- Hf3ScPd2Au6 in I4mm, no. 107: r2SCAN meta-GGA volume 17.9 Å3/atom
- GeSi6C in P3m1: PET-OMat-S (machine-learned potential) lowest zone-center optical phonon frequency (negative if imaginary) 75.57 cm⁻¹
- Li3CeBi2 in P-3m1, no. 164: PET-OMat-S (machine-learned potential) volume 24.2 Å3/atom [experiment: volume = 23.63 Å³/atom (200 K, diffraction)]
- LaRu2SiAs in I4mm, no. 107, at 2 GPa: HSE06 hybrid DFT (remark: without LO-TO splitting) ω_max(Γ) 383 cm⁻¹
- Be2AsN3 in Cmc2_1, no. 36: DFT-LDA electron effective mass m* 0.53 m_e
- Cd6TeS5 in Cm, no. 8: TASK electron effective mass m* 0.22 m_e
- Rb2VMnF6 in Fm-3m, no. 225: SevenNet-0 (machine-learned potential) volume 15.7 Å3/atom
- Sc2PdAu in Fm-3m, no. 225: HSE12s volume 18.8 Å3/atom
- HfTiNb8 in Cmmm, +3% biaxial strain in the (010) plane: r2SCAN meta-GGA lowest zone-center optical phonon frequency (negative if imaginary) -29.79 cm⁻¹
- HfAl7 in Fm-3m, no. 225: r²SCAN+SOC volume 16.6 Å3/atom
- In2Ga3As4Bi in I-4m2, no. 119: PET-MAD-S 1.6 (machine-learned potential) (remark: metallic, and in good metals electrons carry most of the heat; the lattice part leaves out scattering by electrons, so may be too high) lowest zone-center optical phonon frequency (negative if imaginary) 26.48 cm⁻¹, average κL at 300 K 4.542 W/(m·K), in-plane (⊥ c) lattice thermal conductivity at 300 K 5.847 W/(m·K), κl,avg (300 K, no isotope scattering) 4.590 W/(m·K)
- TaW in Cmm2, no. 35: GGA-PBEsol ρ(300 K) 8.4 micro-ohm cm